Experimentally, ZnSe (F-43m) has an ionisation energy of 6.82 eV (vacuum-cleaved surface). HSEsol predicts that a (10-10) slab of 2H-zinc selenide (10.3 Å thin film) has an ionization potential of 6.32 eV.

DFT-LDA gives a (11-20) slab of ordered CdS0.5Se0.5 [R3m] (6.4 Å thin film) an ionization potential of 5.99 eV.

HSE06@PBE predicts that a (11-20) slab of ZnSiN2 (zinc silicon nitride) [P3m1] (4.6 Å thin film) has an ionization potential of 6.57 eV.

DFT (PBE) predicts that a (100) slab of Rb4PCl [Pmn2_1] (5.3 Å thin film) has an ionization potential of 0.39 eV.

DFT (PBE) gives a (010) slab of baddeleyite (zirconia) (7.9 Å thin film) an ionization potential of 3.72 eV.

DFT-LDA predicts that a sheet of Ge2SSe has an ionization potential of 4.58 eV.

DFT (PBE) gives a (11-20) slab of ordered MgS0.5Se0.5 [R3m] (4.1 Å thin film) an ionization potential of 6.49 eV.

When GaSe (P-6m2) is measured, the ionisation energy is 5.4 eV (ultraviolet photoemission in ultrahigh vacuum). PBE+D3(BJ) gives a freestanding sheet of GaSe (gallium selenide) [P-6m2] (2 ML) an ionization potential of 5.46 eV.

DFT (PBEsol) gives the (010) surface of GeSiO4 [Cmmm] (12.3 Å film) an ionization potential of 7.82 eV.

DFT-LDA gives the (001) surface of LiAlO2 [P41212] (7.8 Å film) an ionization potential of 6.61 eV.

PBE+D3 predicts that a freestanding sheet of ordered InTe0.5Se0.5 [R3m] (2 ML) (remark: doubtful) has an ionization potential of 5.54 eV.

HSE06@PBE predicts that a (010) slab of ordered Ga0.5Al0.5N [Cm] (4.8 Å thin film) has an ionization potential of 6.33 eV.

PBE+D3(BJ) predicts that a freestanding sheet of WMoS2Se2 [Pm] (layer number N = 1) has an ionization potential of 5.43 eV.

r2SCAN+D3(BJ)-ATM gives the (100) surface of InGa2As3 [Imm2] (4.1 Å film) an ionization potential of 5.39 eV.

DFT (PBE) predicts that a sheet of PbSnCl4 has an ionization potential of 6.84 eV.

DFT (PBEsol) predicts that a freestanding sheet of ordered AlTe0.5Se0.5 has an ionization potential of 5.58 eV.